First-principles data

compound & symmetry & case & theory & remark & result & lab value \\
\hline
orthorhombic SiSe2 & - & - & vdW-DF-C09 & - & computed maximum gap around the Fermi energy 1.903 eV; computed highest occupied to lowest unoccupied eigenvalue gap 1.903 eV & SiSe2 (phase not stated): band gap = 2.4 eV \\
Sc6InAlN8 & Cm, #8 & neutral missing Sc atom (site 5 of 6), 32-site supercell & r2SCAN+SOC & - & computed maximum gap around the Fermi energy 1.491 eV; computed highest occupied to lowest unoccupied eigenvalue gap 0.000 eV & - \\
ZnN6 & C2, #5 & Zn-site Bi, substituted fraction x = 1/6 & HSE06 & doubtful & computed maximum gap around the Fermi energy 1.832 eV & - \\
Cd5HgSSe5 & R3 & Li substituting for Cd (site 2 of 3), 1 in 10 & rev-vdW-DF2 & - & computed maximum gap around the Fermi energy 0.456 eV; computed highest occupied to lowest unoccupied eigenvalue gap 0.000 eV & - \\
SnGeS2Se2 & P3m1, #156 & Se-site P (next to 3 Ge), substituted fraction x = 1/8 & GW (G₀W₀@HSE06) & doubtful & computed maximum gap around the Fermi energy 0.588 eV; computed highest occupied to lowest unoccupied eigenvalue gap 0.588 eV & - \\
YScN2 & Cmmm, #65 & N-site O (site 4 of 4), substituted fraction x = 1/24 & r2SCAN & - & computed maximum gap around the Fermi energy 0.511 eV; computed highest occupied to lowest unoccupied eigenvalue gap 0.000 eV & - \\
Ba4As2ClI & P2/m, #10 & - & evGW0@r2SCAN & - & computed maximum gap around the Fermi energy 2.042 eV; computed highest occupied to lowest unoccupied eigenvalue gap 2.042 eV & - \\
BaLaAlS4 & P2_1/m, #11 & La-site Sc, substituted fraction x = 1/4 & HSE06 & - & computed maximum gap around the Fermi energy 2.715 eV; computed highest occupied to lowest unoccupied eigenvalue gap 2.715 eV & - \\
MgCdHg2Se4 & I-42m, #121 & - & DD-PBE0+SOC & - & computed maximum gap around the Fermi energy 0.859 eV; computed highest occupied to lowest unoccupied eigenvalue gap 0.859 eV & - \\
Ca2GeS4 & P21 & Se substituting for S (site 3 of 4), 1 in 16 & HSE06 & - & computed maximum gap around the Fermi energy 3.388 eV; computed highest occupied to lowest unoccupied eigenvalue gap 3.388 eV & - \\
TlCdF2Cl & P4mm & neutral Cd vacancy, 30-atom cell & B3PW91 & - & computed maximum gap around the Fermi energy 3.000 eV; computed highest occupied to lowest unoccupied eigenvalue gap 3.000 eV & - \\
Rb2CaCdF6 & Fm-3m, #225 & - & LDA & - & computed maximum gap around the Fermi energy 4.766 eV; computed highest occupied to lowest unoccupied eigenvalue gap 4.766 eV & - \\
Ag2SbAlS4 & P1, #1 & neutral missing S atom (site 4 of 4), 32-site supercell & DD-r2SCANH & - & computed maximum gap around the Fermi energy 1.955 eV; computed highest occupied to lowest unoccupied eigenvalue gap 1.955 eV & - \\
AuGaSe2 & P4_2/m, #84 & neutral missing Se atom, 32-site supercell & r2SCAN & - & computed maximum gap around the Fermi energy 2.152 eV; computed highest occupied to lowest unoccupied eigenvalue gap 2.152 eV & - \\
AuI & Fddd & - & r2SCAN+rVV10 & - & computed maximum gap around the Fermi energy 2.145 eV; computed highest occupied to lowest unoccupied eigenvalue gap 2.145 eV & - \\
KCr3O8 & P-1, #2 & - & HSE06 & - & computed maximum gap around the Fermi energy 2.908 eV; computed highest occupied to lowest unoccupied eigenvalue gap 2.908 eV; largest atomic spin magnetic moment 2.526 μ_B & - \\
Mg2C & Fm-3m & Nb substituting for Mg, 1 in 32 & HSE06 & doubtful: the moment doesn't fit the electron count, so bands are partly filled on this k-mesh & computed maximum gap around the Fermi energy 1.212 eV; computed highest occupied to lowest unoccupied eigenvalue gap 0.000 eV; M_tot per cell 2 μ_B; largest atomic spin magnetic moment 1.166 μ_B & - \\
NaBaScSi2O7 & P2_1/m, #11 & - & SOGGA11 & - & computed maximum gap around the Fermi energy 4.760 eV; computed highest occupied to lowest unoccupied eigenvalue gap 4.760 eV & - \\
GeTe & - & neutral missing Ge atom in a sheet, 32-site supercell & PBEsol & - & computed maximum gap around the Fermi energy 1.293 eV; computed highest occupied to lowest unoccupied eigenvalue gap 0.000 eV & - \\
Ge2SSe3 & Cm, #8 & Se-site Te (site 3 of 3), dopant: Te, 8.33% & MGGAC & - & computed maximum gap around the Fermi energy 1.782 eV; computed highest occupied to lowest unoccupied eigenvalue gap 1.782 eV & - \\
tetragonal LaVO4 & I4_1/amd, #141 & - & HSE06 & - & computed maximum gap around the Fermi energy 4.577 eV; computed highest occupied to lowest unoccupied eigenvalue gap 4.577 eV & LaVO4 (monoclinic monazite, P21/c): band gap = 3.5 eV (powder) \\
CdZn3Te4 & P1 & Hg substituting for Cd, 1 in 4 & MN12-SX & - & computed maximum gap around the Fermi energy 1.783 eV; computed highest occupied to lowest unoccupied eigenvalue gap 1.783 eV & - \\
Ba3Hf2O7 & I4/mmm & - & DD-PBE0 & - & computed maximum gap around the Fermi energy 5.647 eV; computed highest occupied to lowest unoccupied eigenvalue gap 5.647 eV & - \\
InGa5As6 & P-4m2, #115 & neutral missing Ga atom (site 3 of 3), 24-site supercell & HSE06 & - & computed maximum gap around the Fermi energy 0.506 eV; computed highest occupied to lowest unoccupied eigenvalue gap 0.000 eV & - \\
InGa2AlP4 & Amm2, #38 & P-site S (site 6 of 6), substituted fraction x = 1/16 & TASK & - & computed maximum gap around the Fermi energy 1.738 eV; computed highest occupied to lowest unoccupied eigenvalue gap 0.000 eV & - \\
Mg2Zn3S4Te & Cm & neutral Cu interstitial, 30-atom cell & HSE06 & - & computed maximum gap around the Fermi energy 0.438 eV; M_tot per cell 1 μ_B; largest atomic spin magnetic moment 0.058 μ_B & - \\
InBiO4 & P2/c, #13 & O-site N (next to 2 Bi and 1 In), substituted fraction x = 1/16 & HSE06 & - & computed maximum gap around the Fermi energy 0.831 eV; computed highest occupied to lowest unoccupied eigenvalue gap 0.831 eV; M_tot per cell 1 μ_B; largest atomic spin magnetic moment 0.857 μ_B & - \\
α-PbO & P4/nmm & Ta substituting for Pb, 1 in 16 & HSE06 & - & computed maximum gap around the Fermi energy 1.268 eV; computed highest occupied to lowest unoccupied eigenvalue gap 0.000 eV & undoped PbO (α-PbO litharge, tetragonal, P4/nmm): band gap = 1.92 eV \\
Cu3VSe2Te2 & Cmm2, #35 & Te-site Bi, substituted fraction x = 1/8 & HSE06 & - & computed maximum gap around the Fermi energy 0.974 eV; computed highest occupied to lowest unoccupied eigenvalue gap 0.000 eV & - \\
CdZn2O3 & P21 & - & GW (G₀W₀@PBEsol) & - & computed maximum gap around the Fermi energy 0.976 eV; computed highest occupied to lowest unoccupied eigenvalue gap 0.976 eV & - \\
Sc2InN3 & Pmmm, #47 & neutral interstitial N, 24-site supercell & SOGGA11 & - & computed maximum gap around the Fermi energy 0.279 eV; computed highest occupied to lowest unoccupied eigenvalue gap 0.000 eV & - \\
Zn6S3Se2Te & P3m1, #156 & Zn-site Li (site 4 of 6), substituted fraction x = 1/18 & DD-r2SCANH & - & computed maximum gap around the Fermi energy 1.716 eV; computed highest occupied to lowest unoccupied eigenvalue gap 0.000 eV & - \\